formula  symmetry  system  theory  formation energy [eV/atom]  experimental value
monoclinic LiY₂Ru₂I₃  P2₁/m  -  r2SCAN+rVV10  -0.96  -
tetragonal Ti₃MoC₄  P4/mmm  -  r²SCAN  -0.74  -
monoclinic IrI₄F₂  C2/m  NM calculation  rev-vdW-DF2  -0.55  -
tetragonal MgGa₂GeN₄  I4̄2m  -  HSE  -0.57  -
Ac2RuZn  Amm2  -  r²SCAN  -0.19  -
monoclinic ZnZrNb₂O₈  P2  -  r2SCAN+rVV10  -2.95  -
AgHgAuS2  C2/c  -  r2SCAN+rVV10  -0.16  -
tetragonal RaIn₂Ga₂  I4/mmm  -  GGA-PBEsol  -0.38  -
MgZn  Pmma  -  r²SCAN  -0.08  MgZn (phase not stated): formation enthalpy -17.6 kJ/mol
hexagonal ScAl₃O₃N₂  P6₃mc  -  r²SCAN  -2.68  -
skutterudite NiP₃  -  -  r²SCAN  -0.33  formation enthalpy -157.8 kJ/mol (298 K, relative to white phosphorus)
kawazulite (Bi₂Te₂Se)  -  -  rVV10  -0.29  formation enthalpy -0.2106 eV/atom (powder, 298 K, EMF of concentration cells)